CsScSe2O6 (Pnma) by DFT (r2SCAN) → a 17.616 angstrom, b lattice parameter 5.632 angstrom, c-axis length 7.022 angstrom [experiment: a = 17.48, b = 5.604, c = 6.992 Å (298 K, diffraction, on the paper's own axes)]
C15 LaRu2 (Fd-3m) by DFT (PBEsol) → E_form -0.06 eV per atom
hexagonal yttrium indate (P63cm) by DFT (r2SCAN) → binding energy per atom relative to free atoms 5.87 eV per atom
Al4BaSe7 (Pc) by B3LYP → calculated energy band gap 3.61 eV
α-lithium ferrophosphate, DFT+U geometry obtained with the r2SCAN functional by r2SCAN+U with independent particles and HSE06's gap → ε_∞ 2.91
YLF (lithium yttrium fluoride) by BLYP (remark: without LO-TO splitting) → highest phonon wavenumber at q = 0 (without LO–TO splitting) 423 1/cm [experiment: highest zone-centre phonon 447 cm⁻¹ (Raman)]
alpha-tungsten(VI) chloride by vdW-DF3-opt2 → calculated energy band gap 1.53 eV
rock-salt YbSe (Fm-3m) by LAK → G_iso 41.7 GPa, Young's modulus (isotropic average) 99.9 GPa, polycrystalline Poisson's ratio ν 0.197, single-crystal elastic constant C11 136 GPa, single-crystal elastic constant C12 14.7 GPa, single-crystal elastic constant C13 14.7 GPa
lutetium manganite (LuMnO3) (P63cm) by r2SCAN+U → E_form -3.04 eV per atom
TlCr5Se8 (C2/m) by vdW-DF2 → a 19.554 angstrom, b lattice parameter 3.795 angstrom, c-axis length 9.375 angstrom, beta 105.38 deg [experiment: a = 18.699, b = 3.594, c = 8.942 Å (diffraction, on the paper's own axes)]
orthorhombic lithium gallium sulfide by DFT (r2SCAN) → a 6.533 angstrom, b lattice parameter 7.868 angstrom, c-axis length 6.247 angstrom [experiment: a = 6.516, b = 7.864, c = 6.221 Å (powder X-ray diffraction, on the paper's own axes)]
perovskite OsNaO3 by AM05 → bulk modulus K 159 GPa [experiment: bulk modulus 152 GPa (orthorhombic perovskite, synchrotron XRD compression to 41 GPa)]
LaPO4 (P21/c) by DFT (PBE) → G_iso 46.6 GPa, Young's modulus (isotropic average) 121 GPa, polycrystalline Poisson's ratio ν 0.301, single-crystal elastic constant C11 223 GPa, single-crystal elastic constant C12 69.8 GPa, single-crystal elastic constant C13 68.1 GPa [experiment: shear modulus 58 GPa (polycrystal), Young's modulus 133 GPa (polycrystal), Poisson's ratio 0.28 (monazite)]
chalcocyanite (copper sulphate) by BEEF-vdW → cell volume per atom 12.2 Å³/atom [experiment: volume 11.30 Å³/atom (diffraction)]
zinc-blende cadmium(II) selenide by DFT (PBE) → a 6.196 angstrom [experiment: a = 6.05 Å (cubic, 300 K)]
awaruite (Ni3Fe) by DFT (PBEsol) → magnetic moment 1.19 μB per atom [experiment: saturation moment per atom 1.183 μB (magnetic induction)]